First-principles data

Crystal, Space group, Case, Method, Remark, Result, experiment
InAlCTe, R3m, -, DFT (r2SCAN), -, theoretical widest gap near the Fermi level 0.771 eV; theoretical gap between filled and empty levels 0.771 eV, -
Ge2Si, C2/m, -, AM05, -, theoretical widest gap near the Fermi level 0.292 eV; theoretical gap between filled and empty levels 0.292 eV, -
Ge3Si3N8, P-6, "neutral H_i defect, supercell of 28 atoms", r2SCAN+D3(BJ), -, theoretical widest gap near the Fermi level 3.351 eV; theoretical gap between filled and empty levels 0.000 eV, -
Se5S, C2, "neutral S_Se defect (site 2 of 3), supercell of 36 atoms", PBE+D3(BJ), -, theoretical widest gap near the Fermi level 0.625 eV; theoretical gap between filled and empty levels 0.625 eV, -
2H-WSe2, -, "neutral V_Se defect, supercell of 24 atoms", hybrid DFT (HSE06), -, theoretical widest gap near the Fermi level 1.015 eV; theoretical gap between filled and empty levels 1.015 eV, "undoped WSe2 (2H, P63/mmc): band gap 1.2 eV"
CdZn5Se5Te, Cm, "neutral Se interstitial, 36-atom cell", hybrid DFT (HSE06), -, theoretical widest gap near the Fermi level 1.940 eV; theoretical gap between filled and empty levels 1.940 eV, -
Bi3SbTe6, Cm, "neutral Te_i defect, supercell of 30 atoms", PBE0, -, theoretical widest gap near the Fermi level 1.251 eV; theoretical gap between filled and empty levels 1.251 eV, -
MoWSSe3, P3m1, "neutral V_Se defect (site 3 of 3), supercell of 24 atoms", HSEsol, "doubtful: the step to a band edge, which was taken from another method's bands, may not hold here", theoretical widest gap near the Fermi level 1.082 eV; theoretical gap between filled and empty levels 1.082 eV, -
GeSiO4, Cmmm, "neutral Ge_Si defect, supercell of 48 atoms", mBJ, -, theoretical widest gap near the Fermi level 4.742 eV; theoretical gap between filled and empty levels 4.742 eV, -
MgZnO2, Pmc2_1, "In_Mg defect, 1 out of 8", DFT (PBEsol), -, theoretical widest gap near the Fermi level 1.563 eV; theoretical gap between filled and empty levels 0.000 eV, "MgZnO2 (alloy, P63mc): band gap 4.5 eV (film)"
Sc2Ge2Te5, P-3m1, "I substituting for Te (next to 6 Ge), 1 in 20", TPSS, -, theoretical widest gap near the Fermi level 0.716 eV; theoretical gap between filled and empty levels 0.000 eV, -
Li3Bi, P63/mmc, "neutral Bi vacancy, 24-atom cell", PBE0, doubtful, theoretical widest gap near the Fermi level 0.930 eV; net spin moment of the cell 0.000 μB; largest spin moment on one atom 0.000 μB, undoped Li3Bi (Fm-3m): band gap 0.7 eV (thermal gap)
Li4Nb3Mn3Te2O16, Cm, "neutral Mn-on-Li antisite (site 4 of 4), 28-atom cell", PBE0, not the ground state; doubtful, theoretical widest gap near the Fermi level 1.749 eV, -
Ga5AlAs6, P1, "neutral Al_Ga defect (site 3 of 5), supercell of 24 atoms", DFT (PBEsol), -, theoretical widest gap near the Fermi level 0.683 eV; theoretical gap between filled and empty levels 0.683 eV, -
cuprite (Cu2O), -, "Mg_Cu defect, Mg doping level: 25%", DFT (r2SCAN), -, theoretical widest gap near the Fermi level 0.733 eV; theoretical gap between filled and empty levels 0.000 eV, undoped Cu2O (Pn-3m): band gap 2.17 eV (0 K)
Pb2ZrTiO6, P4mm, -, hybrid DFT (HSE06), -, theoretical widest gap near the Fermi level 3.507 eV; theoretical gap between filled and empty levels 3.507 eV, -
Mg2Hg3STe4, Cm, "neutral S_Te defect (site 2 of 4), supercell of 30 atoms", HSE03, -, theoretical widest gap near the Fermi level 0.721 eV; theoretical gap between filled and empty levels 0.721 eV, -
CaCdF4, R-3m, "neutral Cd_Ca defect, supercell of 24 atoms", PBE+D3(BJ), -, theoretical widest gap near the Fermi level 4.005 eV; theoretical gap between filled and empty levels 4.005 eV, -
3R-CuInO2, -, "neutral V_In defect, supercell of 28 atoms", PBE0+D3(BJ)-ATM, -, theoretical widest gap near the Fermi level 0.569 eV; theoretical gap between filled and empty levels 0.000 eV; net spin moment of the cell 3 μB; largest spin moment on one atom 0.393 μB, -
SiGeN2O, P21, "F substituting for O, 25% F", HSE06@PBE, -, theoretical widest gap near the Fermi level 1.945 eV; theoretical gap between filled and empty levels 1.582 eV; net spin moment of the cell 1 μB; largest spin moment on one atom 0.216 μB, -
AlIn3P4, P-43m, "neutral V_Al defect, supercell of 32 atoms", DFT (PBE), "doubtful: the moment doesn't fit the electron count, so bands are partly filled on this k-mesh", theoretical widest gap near the Fermi level 0.898 eV; theoretical gap between filled and empty levels 0.000 eV, "AlIn3P4 (alloy, P63mc): band gap 2.05 eV (nanostructure, 300 K, cathodoluminescence)"
Sn4S7Se, Pm, -, revPBE+D3(BJ), -, theoretical widest gap near the Fermi level 1.051 eV; theoretical gap between filled and empty levels 1.051 eV, -
HfSiC2, R3m, "neutral Si-on-C antisite (next to 3 Hf and 1 Si), 28-atom cell", hybrid DFT (HSE06), doubtful: a label or description may not fit the structure that was computed, theoretical widest gap near the Fermi level 0.309 eV; theoretical gap between filled and empty levels 0.000 eV, -
chalcopyrite CuGaSe2, -, "Cl_Se defect, Cl doping level: 6.25%", DFT (r2SCAN), -, theoretical widest gap near the Fermi level 0.433 eV; theoretical gap between filled and empty levels 0.000 eV, "undoped CuGaSe2 (chalcopyrite, I-42d): band gap 1.67 eV"